Within PBEsol, orthorhombic Cu$_{2}$GeSe$_{3}$ (ε$_{biax}$ = -1% in the (001) plane) is found to have a mean atomic volume of 21.0 Å³ per atom. In the lab, unstrained Cu2GeSe3 (Cc) shows a volume of 21.48 Å³/atom (293 K, diffraction).